{"formula": "In2AlPAs2", "sg": "P3m1", "xc": "MACE-MPA-0 (machine-learned potential)", "K0 [GPa]": 62}
{"formula": "PtNi5(100) surface", "sg": "#65", "case": "3.6 Å film", "xc": "SevenNet-l3i5 (machine-learned potential)", "surface energy [J/m²]": 1.78}
{"formula": "ordered Ta0.75Nb0.25", "sg": "#225", "xc": "DFT (PBE)", "density of states within about 0.4 eV of the Fermi energy [states/eV per atom]": 1.349, "Γ-point frequency of the computational cell's topmost phonon branch [1/cm]": 183.1, "mixing energy relative to Nb and Ta in the Im-3m structure [meV per atom]": 0.503}
{"formula": "HfTiN2Cl2", "sg": "#11", "case": "sheet, 1 layer", "xc": "PBE+D3(BJ)", "E_vac − E_CBM [eV]": 5.21}
{"formula": "MoTe2", "sg": "P21/m", "case": "sheet, 1 layer", "xc": "PBE+D3(BJ)", "mean NN distance [Å]": 2.731, "out-of-plane distance between the outermost atoms [Å]": 4.144, "cell parameter a [Å]": 3.375, "cell length b [Å]": 6.345}
{"formula": "Ti2HgSn(110) surface", "sg": "#47", "case": "7.3 Å film", "xc": "PET-OMat-S (machine-learned potential)", "surface energy [J/m²]": 0.95}
{"formula": "Ga3Al2InN6", "sg": "#157", "xc": "PBEsol+D3", "average electron effective mass [m0]": 0.21}
{"formula": "L10 CoPt", "sg": "P4/mmm", "case": "(101) surface, 8.7 Å film", "xc": "DFT (PBE)", "electron work function [eV]": 5.17}
{"formula": "ScCd3", "case": "(0001) film, about 10 Å thick, with Ag for the outermost Cd", "xc": "DFT (PBEsol)", "mean NN distance [Å]": 2.863, "out-of-plane distance between the outermost atoms [Å]": 7.033, "distance from a substituent to the closest unsubstituted atom of the slab [Å]": 2.809}
{"formula": "RuNiSi2", "sg": "P21", "case": "(001) surface, 9.1 Å film", "xc": "DFT (PBEsol)", "electron work function [eV]": 4.45}
{"formula": "monoclinic strontium carbide", "case": "neutral interstitial Sr, 24-atom cell, Sr-rich", "xc": "SevenNet-0 (machine-learned potential)", "formation energy E_f [eV]": 1.59}
{"formula": "triclinic copper metavanadate(100) surface", "case": "10.0 Å film", "xc": "DFT-LDA", "remark": "doubtful", "largest local magnetic moment (spin contribution) [Bohr magnetons]": 0.228}
{"formula": "magnesium oxide(110) surface", "case": "7.4 Å film", "xc": "DFT (PBEsol)", "surface energy [J/m²]": 2.37, "measured": "MgO (Fm-3m): surface energy 1.2 J/m² (298 K)"}
{"formula": "Si3C(100) surface", "sg": "#31", "case": "6.7 Å film", "xc": "PW91", "E_vac − E_CBM [eV]": 4.61}
{"formula": "TiNb3Al2C2", "sg": "#156", "xc": "DFT (PBE)", "cell parameter a [Å]": 3.096, "c-axis lattice parameter [Å]": 13.93}
{"formula": "Li2AgGe(10-11) surface", "sg": "#166", "case": "7.7 Å film", "xc": "rev-vdW-DF2", "electron work function [eV]": 3.70}
{"formula": "ordered Ge1.5Si1.5N4", "sg": "#6", "xc": "optB86b-vdW", "computed Eg [eV]": 3.30}
{"formula": "magnesium tin nitride(11-20) surface", "sg": "#160", "case": "5.1 Å film", "xc": "r2SCAN+D3(BJ)", "E_vac − E_CBM [eV]": 4.77}
{"formula": "ordered Al0.75Ga0.25Se", "sg": "#121", "xc": "r2SCAN meta-GGA", "theoretical density [g/cm³]": 4.073, "mean NN distance [Å]": 2.557, "cell parameter a [Å]": 7.927, "c-axis lattice parameter [Å]": 6.054, "mean separation ⟨d⟩ between aluminum and its 4 closest neighbors [Å]": 2.911}
{"formula": "ordered GeS0.5Se0.5", "sg": "#11", "case": "sheet, 1 layer", "xc": "PBE0@PBE", "computed minimum direct band gap [eV]": 2.538, "measured": "bulk GeS0.5Se0.5 (alloy, Pnma): smallest direct gap 1.38 eV (polarised absorption and photoreflectance)"}
{"formula": "InAlAsSb(11-20) surface", "sg": "#160", "case": "4.4 Å film", "xc": "DFT (PBEsol)", "ionisation energy [eV]": 5.21}
{"formula": "rutile-type silica", "case": "substitutional Bi impurity at the Si site, 1 in 8", "xc": "r2SCAN meta-GGA", "remark": "doubtful", "total spin magnetic moment of the cell [Bohr magnetons]": 0.499, "largest local magnetic moment (spin contribution) [Bohr magnetons]": 0.133}
{"formula": "In3PAsSb(11-20) surface", "sg": "#156", "case": "6.5 Å film", "xc": "DFT (PBE)", "remark": "doubtful: it includes the strain energy of another functional's geometry", "surface energy [J/m²]": 0.45}
{"formula": "TiCrC2", "sg": "R-3m", "case": "neutral N interstitial, 28-atom cell, from the pure elements", "xc": "SevenNet-l3i5 (machine-learned potential)", "formation energy E_f [eV]": 2.77}